orthorhombic SnO (tin monoxide) in Pmn21, at p = 3 GPa
functional: rVV10
volume: 17.6 Å³ per atom
experimental value: SnO (P4/nmm) at ambient pressure: volume 18.13 Å³/atom (296 K, diffraction)

monoclinic ZrCl4 (zirconium tetrachloride) in P2/c, +2.25% shear deformation between [010] and [001]
functional: PBE+D3(BJ)
E_strain: 0.439 meV atom⁻¹
τ: 0.224 GPa

monoclinic Zn3P2O8 in C2/c
functional: PBEsol
me*: 0.44 m0

monoclinic AlGa2GdO6 in Cm
functional: MACE-MPA-0 (machine-learned potential)
volume: 12.3 Å³ per atom

Sn3STe2 in P-3m1, +1% uniaxial strain along [0001]
functional: PBEsol
avg. transverse strain εT: -0.317 %

Mo3ReS5Se3 in P3m1, -0.8% biaxial strain in the (0001) plane
functional: LDA
electronic density of states near the Fermi level (within about 0.4 eV): 0.256 states/eV per atom

tetragonal LiKTe in P4/nmm
functional: LDA
calculated minimum direct band gap: 2.592 eV

ReSnS2Te2 in Imm2, -0.5% biaxial strain in the (100) plane
functional: PBEsol
calculated bandgap: 0.00 eV

hexagonal AlBNAs in P-6m2, +0.5% (0001) biaxial strain
functional: SCAN
calculated bandgap: 0.76 eV

perovskite cesium calcium fluoride, +2% (001) biaxial strain
functional: LDA
calculated minimum direct band gap: 6.767 eV

monoclinic ZnMnCd2S4 in Cm
functional: PBE
volume: 23.5 Å³ per atom

trigonal ZnCdSSe in P3m1
functional: PBEsol
me*: 0.10 m0